Calculated properties

With DFT (PBEsol), we obtain for Rb<sub>4</sub>CdAs<sub>2</sub> (R-3m) a formation energy from the elements of -0.4 eV per atom.

With SevenNet-0 (machine-learned potential), we obtain for AuBiS<sub>2</sub> (R-3m) an elastic stiffness c11 of -284.7 GPa, an elastic stiffness c12 of 481.5 GPa, an elastic stiffness c13 of 69.06 GPa, an elastic stiffness c33 of 88.41 GPa and an elastic stiffness c44 of -435.7 GPa.

With hybrid DFT (HSE06), we obtain for Sn<sub>7</sub>S<sub>6</sub>Se (R-3) (+2.25% (11-20) biaxial strain, out-of-plane dimension fixed) a calculated VBM–CBM gap of 0.0 eV.

Calculations on Sr<sub>2</sub>CuF<sub>8</sub> (C2/m) with SevenNet-0 (machine-learned potential) yield a formation energy from the elements of -2.6 eV per atom.

Calculations on HfSTe (Aem2) (under +4.5% shear between [001] and [010]) with r2SCAN+D3(BJ) yield a N(E) within ~0.2 eV of E<sub>F</sub> of 0.151 states/eV per atom, an E<sub>strain</sub> of 7.354 meV/atom and a tangential stress of 1.923 GPa.

With hybrid DFT (HSE06), we obtain for Sr2LuFeO6 (Fm-3m) (+2% biaxial strain in the (001) plane) (remark: not the ground state) a calculated VBM–CBM gap of 1.4 eV.

Calculations on TiMo5Ge2 (P-4m2) with SevenNet-0 (machine-learned potential) yield a volume of 15 Å³/atom.

Calculations on stibnite Sb2S3 (Pnma) (-1.5% biaxial strain in the (100) plane) with HSE06+D3(BJ) yield a calculated VBM–CBM gap of 1.8 eV. Experimentally, unstrained Sb2S3 (Pnma) has a band gap of 1.78 eV (298 K, direct).

Calculations on PbSi6C3 (R3m) with hybrid DFT (HSE06) yield a N(E) within ~0.2 eV of E<sub>F</sub> of 0.116 states/eV per atom.

Calculations on C<sub>4</sub>Cl<sub>4</sub>S<sub>3</sub> (P-1) (P = 2 GPa) with HSE06+D3 yield a unit-cell edge length a of 7.329 angstrom, a b lattice parameter of 7.666 angstrom, a c of 8.478 angstrom, a crystallographic density D<sub>x</sub> of 2.263 g/cm3, an average nearest-neighbor distance ⟨d<sub>NN</sub>⟩ of 1.641 angstrom and a minimum distance from Cl to its nearest neighbors of 1.677 angstrom.

With DFT (PBEsol), we obtain for VGe<sub>2</sub> (P6<sub>2</sub>22) a volume of 14 Å³/atom.

With vdW-DF, we obtain for CrB-type ScSi (Cmcm) a volume of 19 Å³/atom.

Calculations on ordered IrIn<sub>0.2</sub>Al<sub>0.8</sub> (P4/mmm) with DFT (r2SCAN) yield a unit-cell edge length a of 2.980 angstrom, a c of 15.88 angstrom, a crystallographic density D<sub>x</sub> of 13.93 g/cm3 and an average nearest-neighbor distance ⟨d<sub>NN</sub>⟩ of 2.595 angstrom.

Calculations on ordered Mo<sub>0.5</sub>W<sub>0.5</sub>O<sub>3</sub> (P4mm) (-1% biaxial strain parallel to (001)) with PET-MAD-S 1.6 (machine-learned potential) yield an E<sub>strain</sub> of 3.081 meV/atom and an average in-plane stress (tensile positive) of -3.529 GPa.

With HSE06+BSE, we obtain for SrCa<sub>2</sub>Te<sub>3</sub> (P-3m1) a reflectance at 589 nm of 23.16 % and a 589 nm refractive index of 2.856.

With DFT (PBEsol), we obtain for Fe<sub>5</sub>Co<sub>6</sub>In (Immm) (-0.8% biaxial strain parallel to (001)) a net magnetic moment μ of 1.9 μB per atom.

With M11, we obtain for K<sub>2</sub>HfBr<sub>5</sub>I (I4mm) (lattice fixed to that of Tl<sub>2</sub>HfBr<sub>5</sub>I) a calculated VBM–CBM gap of 8.7 eV.

Calculations on wurtzite CdS (P63mc) with DFT (PBEsol) yield a volume of 25 Å³/atom. When CdS (P63mc) is measured, the volume is 25.12 Å³/atom (diffraction).

With PBEsol+DMFT, we obtain for Mn<sub>3</sub>Pt (P-4m2) a largest persistent d-electron local moment in the paramagnet of 2.945 μ_B and a highest instantaneous on-site magnetic moment of the d electrons of 3.278 μ_B.

Calculations on NiRu<sub>7</sub> (Fm-3m) with SevenNet-0 (machine-learned potential) yield a bulk elastic modulus of 277 GPa.

Calculations on MgC2 (P42/mnm) (+0.75% biaxial strain in the (110) plane) with rSCAN yield a m<sub>e</sub>* of 0.43 m_e.

With DFT (r2SCAN), we obtain for B4NP2As (P3m1) (at 10 GPa) a unit-cell edge length a of 3.058 angstrom, a c of 10.13 angstrom, a crystallographic density D<sub>x</sub> of 3.931 g/cm3, an average nearest-neighbor distance ⟨d<sub>NN</sub>⟩ of 1.809 angstrom, a minimum distance from P to its nearest neighbors of 1.885 angstrom and a maximum distance from P to its first-shell neighbors of 1.942 angstrom.

With DFT (r2SCAN), we obtain for Li<sub>2</sub>MgY<sub>3</sub>S<sub>6</sub> (C2/m) a formation energy from the elements of -2.1 eV per atom.

With MACE-MPA-0 (machine-learned potential), we obtain for TlRbSn2O3 (R-3m) (remark: without LO-TO splitting) a highest phonon wavenumber at q = 0 (without LO–TO splitting) of 545 cm⁻¹.

Calculations on Ba<sub>2</sub>ZnWO<sub>6</sub> (Fm-3m) with hybrid DFT (HSE06) yield a calculated lowest direct bandgap of 4.601 eV.

Calculations on Nb2RhCo3 (R-3m) with MACE-MPA-0 (machine-learned potential) yield a volume of 13 Å³/atom.

Calculations on Cu<sub>4</sub>NiSn (C2) (lattice fixed to that of Cu<sub>4</sub>AuSn) with DFT (r2SCAN) yield a N(E) within ~0.2 eV of E<sub>F</sub> of 0.409 states/eV per atom.

With hybrid DFT (HSE06), we obtain for TiMoPbC (P63mc) a calculated VBM–CBM gap of 0.0 eV.

With DFT (r2SCAN), we obtain for TaSiC<sub>2</sub> (Pmm2) a crystallographic density D<sub>x</sub> of 8.354 g/cm3, an average nearest-neighbor distance ⟨d<sub>NN</sub>⟩ of 1.822 angstrom, a unit-cell edge length a of 2.586 angstrom, a b lattice parameter of 2.895 angstrom, a c of 6.187 angstrom and an average Ta-site bond length (2 nearest neighbors) of 2.317 angstrom.

Calculations on CaPdAl<sub>4</sub> (Cmcm) with DFT (PBEsol) yield a N(E) within ~0.4 eV of E<sub>F</sub> of 0.328 states/eV per atom.

Calculations on H<sub>3</sub>Se<sub>2</sub> (P1) with rev-vdW-DF2 (remark: without LO-TO splitting) yield a highest phonon wavenumber at q = 0 (without LO–TO splitting) of 2259 cm⁻¹.

With HSE06+D3, we obtain for P<sub>2</sub>TeSe<sub>8</sub> (C2/m) a volume of 31 Å³/atom.